[r²SCAN] tetragonal strontium aluminum niobate [I4/m, no. 87] (remark: doubtful): static dielectric constant ε_0 = 25.6; vs observed: Sr2AlNbO6 (Fm-3m): static permittivity = 18.7 (polycrystal, 90 K, capacitance bridge)
[GGA-PBEsol] scheelite SrWO4 [I41/a], +1.5% uniaxial strain along [110]: static dielectric constant ε_0 = 9.6; vs observed: unstrained SrWO4 (I41/a): static permittivity = 7.9 (ceramic, microwave frequency)
[GGA-PBEsol] tetragonal NaCsSe [P4/nmm, no. 129]: static dielectric constant ε_0 = 9.1
[GGA-PBEsol] rhombohedral AlIn3O6 [R-3, no. 148]: static dielectric constant ε_0 = 11.4